DFT results

Task: estimate the GGA-PBEsol result for cubic zirconia (Fm3̄m).
Answer: density 6.302 g/cm³, mean distance to the nearest neighbour 2.193 Å, lattice constant a 5.064 Å and shortest distance from Zr to another atom 2.193 Å
Experimentally, it has a density of 6.09 g/cm³ (cubic, theoretical (fully dense)) and a = 5.07 Å (fluorite).

Task: estimate the GGA-PBEsol result for FeCuBC (Amm2) (remark: not the ground state).
Answer: density 7.339 g/cm³, mean distance to the nearest neighbour 1.833 Å, lattice constant a 2.667 Å, lattice constant b 3.254 Å, lattice constant c 7.415 Å and mean distance from the Fe site to its 7 nearest neighbours 2.184 Å

Task: estimate the GGA-PBEsol result for MgZn2S3 (P3m1).
Answer: density 3.424 g/cm³, mean distance to the nearest neighbour 2.338 Å, lattice constant a 3.852 Å, lattice constant c 9.482 Å and mean distance from the S site to its 4 nearest neighbours 2.363 Å

Task: estimate the GGA-PBE result for VO₂Br (P4/mmm).
Answer: density 3.949 g/cm³, mean distance to the nearest neighbour 2.011 Å, lattice constant a 3.645 Å, lattice constant c 5.153 Å and mean distance from the V site to its 4 nearest neighbours 1.823 Å

Task: estimate the GGA-PBE result for TaVSe5 (Pm) (at 1 GPa).
Answer: density 6.030 g/cm³, mean distance to the nearest neighbour 2.438 Å, shortest distance from V to its first shell of neighbours 2.370 Å, longest distance from V to its first shell of neighbours 2.915 Å and change in volume -8.441 %

Task: estimate the GGA-PBEsol result for ZrVCSn (P3m1).
Answer: density 6.050 g/cm³, mean distance to the nearest neighbour 2.169 Å, lattice constant a 3.264 Å, lattice constant c 8.118 Å and mean distance from the Zr site to its 4 nearest neighbours 2.926 Å

Q: What does r²SCAN give for Ta₃Si₅ (Pmmm)?
A: The density is 9.306 g/cm³, the mean distance to the nearest neighbour is 2.550 Å, the lattice constant a is 3.512 Å, the lattice constant b is 3.534 Å, the lattice constant c is 9.822 Å and the mean distance from the Si site to its first shell of neighbours is 2.921 Å.

Q: What does GGA-PBEsol give for Pd₃Au₃Sn₂ (P6̄m2)?
A: The density is 13.94 g/cm³, the mean distance to the nearest neighbour is 2.843 Å, the lattice constant a is 5.868 Å, the lattice constant c is 4.585 Å and the mean distance from the Pd site to its 12 nearest neighbours is 2.889 Å.

Q: What does GGA-PBE give for CsCl-type HfRu?
A: The density is 13.55 g/cm³, the mean distance to the nearest neighbour is 2.813 Å, the lattice constant a is 3.248 Å and the mean distance from the Hf site to its 8 nearest neighbours is 2.813 Å.
In experiments on HfRu (Pm-3m), a = 3.225 Å (diffraction).

Q: What does GGA-PBEsol give for YbTiWO₆ (P4mm)?
A: The density is 7.412 g/cm³, the lattice constant a is 3.804 Å, the lattice constant c is 7.754 Å and the mean distance from the Ti site to its 5 nearest neighbours is 1.922 Å.

Task: estimate the GGA-PBEsol result for Rh₆AgNi (P6̄m2).
Answer: density 11.94 g/cm³, mean distance to the nearest neighbour 2.653 Å, lattice constant a 5.378 Å, lattice constant c 4.354 Å and mean distance from the Rh site to its 12 nearest neighbours 2.682 Å

Task: estimate the r²SCAN result for CdSc₂SnO₆ (P6̄m2).
Answer: density 5.206 g/cm³, mean distance to the nearest neighbour 2.048 Å, lattice constant a 3.539 Å, lattice constant c 12.26 Å and mean distance from the Sc site to its 6 nearest neighbours 2.247 Å

Q: What does LDA give for Mn2SiO4 (I-42m) (remark: not the ground state)?
A: The density is 3.693 g/cm³, the mean distance to the nearest neighbour is 1.745 Å, the lattice constant a is 4.911 Å, the lattice constant c is 7.531 Å and the mean distance from the Mn site to its 4 nearest neighbours is 2.018 Å.
In the lab, Mn2SiO4 (olivine, Pnma) shows a density of 4.129 g/cm³ (single crystal, 298 K).

Task: estimate the GGA-PBEsol result for Ba₂TaZrO₆ (P4/mmm).
Answer: density 7.590 g/cm³, mean distance to the nearest neighbour 2.217 Å, lattice constant a 4.123 Å, lattice constant c 8.274 Å and mean distance from the Zr site to its 6 nearest neighbours 2.083 Å

Task: estimate the GGA-PBE result for BeCdZn₆S₈ (P4̄2m).
Answer: density 3.992 g/cm³, mean distance to the nearest neighbour 2.302 Å, lattice constant a 5.429 Å, lattice constant c 10.87 Å and mean distance from the Be site to its 4 nearest neighbours 2.152 Å

Q: What does GGA-PBE give for LiFeP (P4/nmm)?
A: The density is 3.900 g/cm³, the mean distance to the nearest neighbour is 2.346 Å, the lattice constant a is 3.691 Å, the lattice constant c is 5.860 Å and the mean distance from the Fe site to its 4 nearest neighbours is 2.211 Å.
In the lab, it shows a = 3.694, c = 6.045 Å (tetragonal Cu2Sb type, powder X-ray diffraction).

Q: What does GGA-PBEsol give for In₂BSb₂As (Imm2)?
A: The density is 5.939 g/cm³, the mean distance to the nearest neighbour is 2.392 Å, the lattice constant a is 4.074 Å, the lattice constant b is 12.64 Å, the lattice constant c is 6.071 Å and the mean distance from the B site to its 4 nearest neighbours is 2.277 Å.

Task: estimate the PBE+D3(BJ) result for aluminum monoxycarbide (P4̄m2).
Answer: density 3.057 g/cm³ and mean distance to the nearest neighbour 1.928 Å
When Al2CO (wurtzite type, P63mc) is measured, the density is 3.09 g/cm³ (X-ray density, x-ray diffraction).

Task: estimate the GGA-PBE result for Pb₂ZrHfO₆ (R3m).
Answer: density 8.734 g/cm³, mean distance to the nearest neighbour 2.126 Å, lattice constant a 5.906 Å and lattice constant c 14.73 Å

Task: estimate the LDA result for B2 platinum manganese (Pm3̄m).
Answer: density 15.15 g/cm³, mean distance to the nearest neighbour 2.611 Å, lattice constant a 3.015 Å and mean distance from the Pt site to its 8 nearest neighbours 2.611 Å

Task: estimate the PBE+D3(BJ) result for VWSSe₃ (P3m1).
Answer: density 7.378 g/cm³, mean distance to the nearest neighbour 2.463 Å, lattice constant a 3.247 Å, lattice constant c 12.42 Å and mean distance from the V site to its 6 nearest neighbours 2.469 Å

Q: What does GGA-PBEsol give for TiTaO₄ (P4̄m2)?
A: The density is 8.065 g/cm³, the mean distance to the nearest neighbour is 1.972 Å, the lattice constant a is 3.455 Å, the lattice constant c is 5.052 Å and the mean distance from the Ti site to its 4 nearest neighbours is 1.983 Å.

Q: What does GGA-PBEsol give for LiAuCl₂ (P4/mmm)?
A: The density is 6.490 g/cm³, the mean distance to the nearest neighbour is 2.805 Å, the lattice constant a is 3.225 Å, the lattice constant c is 6.762 Å and the mean distance from the Au site to its 8 nearest neighbours is 2.911 Å.

Q: What does PBE+D3(BJ) give for ordered NbS₁.₇₅Se₀.₂₅ (Cm)?
A: The density is 4.900 g/cm³, the mean distance to the nearest neighbour is 2.472 Å, the lattice constant a is 24.62 Å, the lattice constant b is 3.318 Å, the lattice constant c is 5.747 Å and the β of the conventional cell is 103.0 °.